* NbS2 [R-3m], -0.5% biaxial strain in the (0001) plane: rVV10 (remark: without LO-TO splitting) highest optical phonon frequency at Γ 380 cm^-1 [experimental value: unstrained NbS2 (3-layer polytype, R3m): highest zone-centre phonon 450 cm⁻¹ (Raman spectroscopy)]
* BiLaNa2S4 [P2/m]: PBEsol (remark: without LO-TO splitting) highest optical phonon frequency at Γ 259 cm^-1
* Be2CuGaTe4 [I-42m]: PET-OMat-S (machine-learned potential) (remark: without LO-TO splitting) highest optical phonon frequency at Γ 459 cm^-1
* C2INO [P-1]: r2SCAN+D3(BJ) (remark: without LO-TO splitting) highest optical phonon frequency at Γ 2277 cm^-1
* C6HfNbTa4 [P3m1]: PBEsol (remark: without LO-TO splitting) highest optical phonon frequency at Γ 689 cm^-1
* MgTe [F-43m]: PET-MAD-S 1.6+D3(BJ) (machine-learned potential) (remark: without LO-TO splitting) highest optical phonon frequency at Γ 247 cm^-1 [experimental value: MgTe (phase not stated): zone-centre TO phonon 235 cm⁻¹ (300 K, Raman spectroscopy)]
* CTa2Zr [Cmmm], -1% biaxial strain in the (001) plane: HISS (remark: without LO-TO splitting) highest optical phonon frequency at Γ 777 cm^-1
* CuAgHgSiSeTe3 [P1]: PBEsol (remark: without LO-TO splitting) highest optical phonon frequency at Γ 365 cm^-1